We ran DFT (r2SCAN) on ZnSiSe [P3m1] (at 1 GPa) and found that its lattice constant a is 3.584 Å, its lattice parameter c is 4.905 Å, its volumetric mass density is 5.247 g/cc, its mean nearest-neighbour distance is 2.583 Å and its average Zn-site bond length (6 nearest neighbors) is 2.662 Å.
We ran hybrid DFT (HSE06) on orthorhombic Cs$_{2}$SnBrCl$_{3}$I$_{2}$ [Fmm2] and found that its lattice constant a is 10.82 Å, its lattice constant b is 11.38 Å, its lattice parameter c is 11.50 Å, its volumetric mass density is 3.869 g/cc and its mean nearest-neighbour distance is 2.890 Å.
We ran HSE06+D3 on tetragonal CS$_{2}$ (carbon disulfide) [P4$_{2}$/mnm] (P = 1 GPa) and found that its lattice constant a is 5.105 Å, its lattice parameter c is 5.933 Å, its volumetric mass density is 1.635 g/cc, its mean nearest-neighbour distance is 1.539 Å, its shortest bond length from C to its first coordination sphere is 1.539 Å and its longest center-to-vertex distance in the C coordination polyhedron is 1.539 Å. Experimentally, CS2 (Cmce) at ambient pressure has a density of 1.554 g/cm³.
When tetragonal RaAgSF [P4/nmm] is calculated with DFT (r2SCAN), the lattice constant a is 4.336 Å, the lattice parameter c is 9.523 Å, the volumetric mass density is 7.141 g/cc and the mean nearest-neighbour distance is 2.701 Å.
When Hf5Ge3 [P63/mcm] is calculated with DFT (r2SCAN), the lattice constant a is 7.943 Å, the lattice parameter c is 5.524 Å, the volumetric mass density is 12.22 g/cc, the mean nearest-neighbour distance is 2.728 Å, the shortest bond length from Ge to its first coordination sphere is 2.717 Å and the longest center-to-vertex distance in the Ge coordination polyhedron is 3.276 Å. Experimentally, it has a = 7.938, c = 5.549 Å.
We ran DFT (r2SCAN) on SnGeSi4C4 [Cm] and found that its lattice constant a is 17.38 Å, its lattice constant b is 3.261 Å, its lattice parameter c is 4.786 Å, its volumetric mass density is 4.470 g/cc, its mean nearest-neighbour distance is 1.962 Å and its conventional-cell β is 105.5 degrees.
When monoclinic Y$_{5}$Ge$_{2}$O$_{12}$ [C2/m] (-1.2% uniaxial deformation along [100]) is calculated with DFT (r2SCAN), the lattice constant a is 12.09 Å, the lattice constant b is 5.756 Å, the lattice parameter c is 7.220 Å, the volumetric mass density is 5.397 g/cc, the mean nearest-neighbour distance is 2.071 Å and the shortest bond length from Y to its first coordination sphere is 2.258 Å.
When Hf5Fe4Cu [P4/mmm] is calculated with DFT-PBEsol, the lattice constant a is 3.094 Å, the lattice parameter c is 15.86 Å, the volumetric mass density is 12.90 g/cc and the mean nearest-neighbour distance is 2.690 Å.
When orthorhombic TiTa$_{3}$B$_{4}$ (titanium tantalum boride) [Pmm2] (-1.2% uniaxial deformation along [001]) is calculated with DFT (r2SCAN), the lattice constant a is 3.134 Å, the lattice constant b is 3.277 Å, the lattice parameter c is 8.559 Å, the volumetric mass density is 11.97 g/cc, the mean nearest-neighbour distance is 2.128 Å and the shortest bond length from Ta to its first coordination sphere is 2.385 Å.
When tetragonal intermetallic TaMoCo$_{4}$Al$_{2}$ [P4/mmm] (-1.5% (001) biaxial strain) is calculated with DFT-PBEsol, the lattice constant a is 4.068 Å, the lattice parameter c is 6.010 Å, the volumetric mass density is 9.461 g/cc, the mean nearest-neighbour distance is 2.523 Å, the shortest bond length from Mo to its first coordination sphere is 2.517 Å and the longest center-to-vertex distance in the Mo coordination polyhedron is 2.517 Å.
When monoclinic C$_{15}$H$_{7}$Cl$_{2}$N$_{4}$O$_{2}$ [P2$_{1}$/c] is calculated with r²SCAN+D3(BJ), the lattice constant a is 6.659 Å, the lattice constant b is 10.06 Å, the lattice parameter c is 20.81 Å, the volumetric mass density is 1.694 g/cc, the mean nearest-neighbour distance is 1.218 Å and the conventional-cell β is 103.4 degrees. Experimentally, it has a = 6.872 Å (single crystal, 293 K, single-crystal X-ray diffraction, on the paper's own axes).
We ran r²SCAN+rVV10 on monoclinic GaBNP [C2/m] and found that its lattice constant a is 13.10 Å, its lattice constant b is 3.241 Å, its lattice parameter c is 5.631 Å, its volumetric mass density is 3.797 g/cc, its mean nearest-neighbour distance is 1.655 Å and its conventional-cell β is 113.2 degrees.